Calculated properties

With DFT-PBEsol, we obtain for In3Ga2P4Sb (Cm) an energy of formation of -0.22 eV/atom. Calculations on Al substituting for Sn in SnSi7 (P21/m) (25% Al) with optB88-vdW yield a density of states within about 0.4 eV of the Fermi level of 0.079 states/eV per atom. With r²SCAN0, we obtain for BeZn3Te4 (P-43m) a calculated widest gap near the Fermi level of 3.678 eV and a calculated gap between filled and empty levels of 3.678 eV. Calculations on neutral sulfur on the silver site (S(Ag)) in SrLaAgS2Te (Cmcm) (36-atom simulation cell) with DFT-PBEsol yield a calculated widest gap near the Fermi level of 0.786 eV and a calculated gap between filled and empty levels of 0.000 eV. With DD-PBE0, we obtain for wolframite-type MgWO4 (P2/c) a calculated widest gap near the Fermi level of 5.689 eV and a calculated gap between filled and empty levels of 5.689 eV. Measurements on it find an optical gap of 4.17 eV (at an unstated temperature, by ultraviolet–visible spectroscopy, on a sample made by solid-state reaction). Calculations on neutral magnesium on the gallium site (Mg(Ga)) in MgYGaS4 (Imma) (28-atom supercell, referenced to the pure elements) with SevenNet-0 (machine-learned potential) yield a defect formation energy of -1.10 eV. With DFT-r2SCAN, we obtain for Pd substituting for Ge in Y5Ge3 (P63/mcm) (1 in 12) a density of states within about 0.4 eV of the Fermi level of 0.609 states/eV per atom. With DFT-PBEsol, we obtain for Ge9C(11-20) (R3m) (film thickness 3.9 Å) an ionization energy of 4.74 eV. With PET-OMat-S (machine-learned potential), we obtain for the (010) surface of Ga2AlPAs2 (Imm2) (5.9 Å film) a surface energy of 0.61 J/m2. Calculations on a neutral Si-on-Sc antisite in Sc3Si5 (P31m) (24-atom cell, Sc-rich) with MACE-MPA-0 (machine-learned potential) yield a defect formation energy of 4.22 eV. Calculations on substitutional phosphorus on the carbon site (P(C)) (site 2 of 4) in Hf5Ti2C7 (C2/m) (sublattice concentration 1/21) with r²SCAN+SOC yield a density of states within about 0.4 eV of the Fermi level of 0.131 states/eV per atom. With PET-MAD-S 1.6 (machine-learned potential), we obtain for substitutional lutetium on the platinum site (Lu(Pt)) in PtCoO2 (R-3m) (sublattice concentration 1/7) a substitution energy of -4.16 eV. Calculations on substitutional zirconium on the strontium site (Zr(Sr)) (13-fold site) in BaSr3Zn2 (P4mm) (sublattice concentration 1/12) with DFT-r2SCAN yield a density of states within about 0.4 eV of the Fermi level of 0.816 states/eV per atom. Calculations on substitutional aluminum on the germanium site (Al(Ge)) in TiMoSiGe (Pmm2) (sublattice concentration 1/8) with PET-OMat-S (machine-learned potential) yield a substitution energy of 0.15 eV. Calculations on YCoSn(100) (Pnma) (film thickness 7.2 Å) with HISS+SOC yield a calculated band gap of 0.00 eV. Calculations on substitutional hafnium on the iridium site (Hf(Ir)) in Ca5Ir3O12 (P-62m) (sublattice concentration 1/6) with DFT (LDA) (remark: doubtful: it includes the strain energy of another functional's geometry) yield a substitution energy of -7.32 eV. Calculations on K4AuCuAs2 (C2/m) with MS1 yield a mean electron mass of 0.38 m_e. Calculations on HfFe6Sn6(10-11) (P6/mmm) (film thickness 12.2 Å) with DFT-r2SCAN (remark: not the ground state) yield a work function of 4.35 eV. Calculations on Sc3Se(001) (Cmcm) (film thickness 16.9 Å) with vdW-DF3-opt2 yield a density of states within about 0.2 eV of the Fermi level of 1.212 states/eV per atom. Calculations on Ga2Al4As3Sb3 (P3m1) with HISS yield a calculated widest gap near the Fermi level of 0.878 eV and a calculated gap between filled and empty levels of 0.878 eV. Calculations on LaRhNiGa2 (P4/nmm) with DFT-r2SCAN yield a lattice constant a of 4.298 Å and a lattice constant c of 9.719 Å. With DFT-PBEsol, we obtain for substitutional phosphorus on the arsenic site (P(As)) in Na3AlAs2 (Ibam) (sublattice concentration 1/16) a calculated widest gap near the Fermi level of 0.903 eV and a calculated gap between filled and empty levels of 0.903 eV. With DFT-r2SCAN, we obtain for Co3Zn(11-20) (P-6m2) (film thickness 7.5 Å) a work function of 4.38 eV. Calculations on Ba3EuH4Cl4 (I4mm) with DFT-HSE06 yield a largest spin moment on one atom of 6.871 μB and an energy of mixing from EuHCl and BaHCl in the P4/nmm structure of 9.815 meV/atom.